First-principles data

Measurements on CsSnCl3 (Pm-3m) find a band gap of 2.83 eV (cubic perovskite, powder, 300 K, UV-visible diffuse reflectance). Calculations on cubic CsSnCl₃ (No. 221) with PBEsol yield a calculated VBM–CBM gap of 0.5 eV.

Calculations on ZrPtP₂F₂ (No. 6) with PBE+D3(BJ) yield an average F-site bond length (first coordination sphere) of 2.065 Å.

Calculations on Al₄P₃N (No. 38) with PBE yield a minimum optical phonon frequency ω_min at the Γ point (imaginary modes negative) of 101.1 cm-1.

With PBE, we obtain for a freestanding sheet of WS₂ (strained +3% along both in-plane axes) a VBM depth below vacuum of 5.4 eV.

Calculations on PbVS₃ (No. 221) with PBEsol yield a density of 6.051 g/cm^3, a nearest-neighbor distance averaged over all atoms of 2.490 Å, a unit cell dimension a of 4.598 Å and a mean bond length between the S site and its 2 nearest neighbours of 2.299 Å.

With SevenNet-l3i5 (machine-learned potential), we obtain for HfTaC₂ (No. 123) a C44 of 142.8 GPa, a Poisson's ratio (Hill) of 0.253, a longitudinal sound velocity v_l (polycrystalline) of 6.186 km s⁻¹, an isotropic aggregate V_S of 3.557 km s⁻¹ and an elastic-constant Debye temperature T_D of 516.0 K.

With r2SCAN, we obtain for HfMoTe₄ (No. 187) an electronic density of states near the Fermi level (within about 0.2 eV) of 0.221 states/eV per atom.

Calculations on Sr₂TiSnO₆ (No. 25) with r2SCAN+D3(BJ)-ATM yield a V/N of 13 A^3/atom.

With PBEsol, we obtain for Cd₃SnSe₃Te (No. 156) (remark: without LO-TO splitting) an ω_max(Γ) of 180 cm-1.

With PBE, we obtain for GaAl₆As₇ (No. 160) an E_form of -0.5 eV atom⁻¹.

Calculations on W₂MoO₉ (No. 65) with LAK (remark: doubtful) yield an average electron effective mass of 0.29 mₑ.

Calculations on ordered Rb₀.₅Li₀.₅Ta₀.₅Nb₀.₅O₃ (No. 160) with PBE (remark: doubtful: it includes the strain energy of another functional's geometry) yield an E_form of -2.6 eV atom⁻¹.

Experimentally, TiC (Fm-3m) has a volume of 10.13 Å³/atom (diffraction). With PBEsol, we obtain for rock-salt TiC a V/N of 10 A^3/atom.

Calculations on Ga4Al2P5Sb (Cm) with PBEsol yield a V/N of 21 A^3/atom.

Measurements on unstrained LiTaO3 (R3c) find a band gap of 4.8 eV (powder, UV-vis diffuse reflectance). With HSE06@PBE, we obtain for ferroelectric LiTaO3 (R3c) (+0.8% uniaxial strain along [0001]) a calculated VBM–CBM gap of 5.7 eV.

With PBE+D3(BJ), we obtain for CuAu-ordered GaAs₀.₅P₀.₅ a V/N of 22 A^3/atom.

Calculations on Sr₂HfRuO₆ (No. 123) with PBE (remark: doubtful) yield an electronic density of states near the Fermi level (within about 0.2 eV) of 0.263 states/eV per atom, a spin polarization near the Fermi level of -45.62 % and a largest local magnetic moment (spin contribution) of 1.413 μ_B.

Calculations on ordered Si₂.₅Ge₀.₅C₂ (No. 160) with rev-vdW-DF2 (remark: doubtful) yield an electronic density of states near the Fermi level (within about 0.2 eV) of 0.194 states/eV per atom.

Calculations on CuBiO₂ (No. 71) (-0.75% (010) biaxial strain) with vdW-DF-C09 yield a total energy per atom referenced to zero strain of 1.081 meV/atom and a mean biaxial stress (tension positive) of -1.430 GPa.

Calculations on Y2GaIn2As (Amm2) (at 1.5 GPa) with CHGNet 0.3.0 (machine-learned potential) yield a V/N of 23 A^3/atom.

Calculations on a freestanding sheet of ordered W₀.₅Mo₀.₅S₂ (strained +1.5% along both in-plane axes) with GFN1-xTB (tight binding) yield a total energy per atom referenced to zero strain of 5.100 meV/atom and an average in-plane stress σ_2D (+ tensile, − compressive) of 1.742 N/m.

With rSCAN, we obtain for ordered PdGe₀.₅Si₀.₅ (No. 11) (under +4.5% shear between [001] and [100]) an electronic density of states near the Fermi level (within about 0.2 eV) of 0.281 states/eV per atom.

Measurements on GaP0.25As0.75 (alloy, F-43m) find a band gap of 1.72 eV (film, photoluminescence). Calculations on ordered GaP₀.₂₅As₀.₇₅ (No. 6) with TPSS yield a calculated minimum vertical band gap of 0.733 eV.

Calculations on YSi2VO8 (I-4m2) (on the lattice of InSi2VO8) with mBJ (remark: doubtful) yield a hole eff. mass (directional harmonic avg.) of 1.519 mₑ.